DFT results

DFT-HSE06 predicts that CsFeO₂ (Ima2) has a calculated least direct gap of 4.92 eV and a density of 4.93 g/cm³.
DFT-r2SCAN predicts that EuMn₂Sb₂ (P3̄m1) has a density of 6.16 g/cm³, an energy above competing phases of -95 meV/atom, a cohesive energy of 3.42 eV/atom and a states at Fermi level of 0.09 per eV per atom.
DFT-PBE gives ZrTe₅ (Cmcm) a net moment of 0.00 μB per atom.
DFT-r2SCAN predicts that MnV₂O₆ (C2) has a calculated band gap of 1.84 eV. Experiment gives MnV2O6 (C2/m) a band gap of 1.31 eV (powder, diffuse reflectance).
DFT-r2SCAN gives BaSi (Cmcm) a density of 4.35 g/cm³, an energy above competing phases of -30 meV/atom and a states at Fermi level of 0.24 per eV per atom. Experimentally, it has a density of 4.433 g/cm³ (X-ray).
DFT-r2SCAN gives Ti3CdC2 (P63/mmc) a shear modulus of 88 GPa and a Young's modulus of 220 GPa.
r2SCAN+rVV10 gives Cs2FeCrS4 (C2) (remark: the magnetic order is undecided) a largest atomic moment of 3.20 μB and a magnetisation of 0.00 T.
DFT-r2SCAN gives SrMnF6 (R-3m) a bulk modulus of 68 GPa.